Simulation summary

We ran GGA-PBEsol on ordered Ga₁.₅Al₀.₅O₃ [Cm, no. 8] (-1.5% (001) biaxial strain, out-of-plane dimension fixed) and found that its calculated bandgap is 2.9 eV. In experiments on Ga1.5Al0.5O3 (alloy, monoclinic beta, C2/m), the band gap is 5.15 eV (film, XPS energy loss onset).
We ran r²SCAN on K3NaCrCl6 [R-3m] (at 4 GPa) and found that its calculated bandgap is 0.0 eV.
When Pb3HfZr2O9 [Cmmm] is calculated with GGA-PBE, the calculated bandgap is 2.5 eV.
When ordered Zr₀.₇₅Ti₀.₂₅Zn₂ [R3m, no. 160] (+1.5% axial strain in the [0001] direction) is calculated with DFT-LDA, the calculated bandgap is 0.0 eV.
We ran GGA-PBEsol on HfZr₅N₆ [Cm, no. 8] and found that its calculated bandgap is 0.0 eV.
We ran HSE on LiSrLaHf3O9 [P3m1] and found that its calculated bandgap is 5.2 eV.
When ordered Mg₀.₅Zn₀.₅O [Cm, no. 8] is calculated with HSE06@PBE, the calculated bandgap is 3.7 eV. When Mg0.5Zn0.5O (alloy) is measured, the band gap is 4.5 eV (film, metastable solid solution).
When Rb₂Ca₂AsSb [P4mm, no. 99] (biaxially strained by +0.5% in the (001) plane) is calculated with PBEsol+D3(BJ), the calculated bandgap is 1.7 eV.
When Sr₂H₂ClBr [P4mm, no. 99] (external pressure of 16 GPa) is calculated with GW (G₀W₀@LDA), the calculated bandgap is 4.7 eV.
We ran rSCAN on GaAlNAs [R3m, no. 160] (biaxially strained by +1.5% in the (0001) plane) and found that its calculated bandgap is 0.0 eV.
When B2 MgSc [Pm3̄m, no. 221] (ε = +1.6% along [110], all other strain components zero) is calculated with GGA-PBE, the calculated bandgap is 0.0 eV.
We ran GGA-PBE on SrCaSn₂O₆ [Imm2, no. 44] and found that its calculated bandgap is 1.5 eV.